First-principles data

Compound & Symmetry & System & Functional & Remark & Result & measured \\
\hline
wolframite-type WMgO4 & P2/c & - & CAM-B3LYP & - & theoretical minimum direct band gap 7.979 eV & band gap = 4.06 eV (wolframite, direct, optical absorption) \\
hcp Ar & - & - & LDA & - & theoretical minimum direct band gap 8.436 eV & Ar (Fm-3m): band gap = 14.2 eV (exciton series limit in absorption and reflection) \\
BeP2 & P2_1/c & (010) plane strained biaxially by +1%, remaining dimensions unchanged & DSH & - & theoretical minimum direct band gap 1.919 eV & - \\
MgB2GeO6 & R-3 & P = 8 GPa & HSE06 & - & theoretical minimum direct band gap 7.194 eV; optical transition energy (median) 14.91 eV & - \\
CdO & Fm-3m & +1.5% strain applied along the [001] axis & HSE03 & - & theoretical minimum direct band gap 1.864 eV & unstrained CdO (rocksalt, Fm-3m): smallest direct gap = 2.35 eV (direct optical gap) \\
MnTiO4 & P2_1/c & +2% equibiaxial strain in (001) & HSE06 & - & theoretical minimum direct band gap 2.023 eV; highest spin moment of any atom 2.914 μB & - \\
PtCaSe3 & P6_3/mmc & - & HSE06 & doubtful & theoretical minimum direct band gap 0.781 eV & - \\
Al4InAsSb4 & Imm2 & - & HSE06 & - & theoretical minimum direct band gap 1.657 eV & - \\